Simulation summary

formula & space group & case & measured & theory & volume [Å³/atom] \\
\hline
BaCaNi intermetallic & No. 11 & -1% [100] uniaxial strain & - & r2SCAN & 35 \\
half-Heusler NbIrSn & - & - & - & HSE06 & 20 \\
TiAlAg$_2$ intermetallic & No. 63 & - & - & r2SCAN & 17 \\
V5Zn & Cmmm & - & - & PBEsol & 13 \\
strontium tantalum oxide SrTa$_2$O$_6$ & No. 162 & - & SrTa2O6 (Pnma): volume = 13.12 Å³/atom (diffraction) & r2SCAN & 14 \\
barium tin sulfide BaSn$_2$S$_3$ & No. 164 & - & BaSn2S3 (P21/m): volume = 26.70 Å³/atom (diffraction) & PBEsol & 27 \\
La$_2$Lu$_2$PSbBi$_2$ & No. 10 & - & - & PBEsol & 29 \\
IrCu$_8$ intermetallic & No. 139 & +1.5% [110] uniaxial strain & - & LDA & 11 \\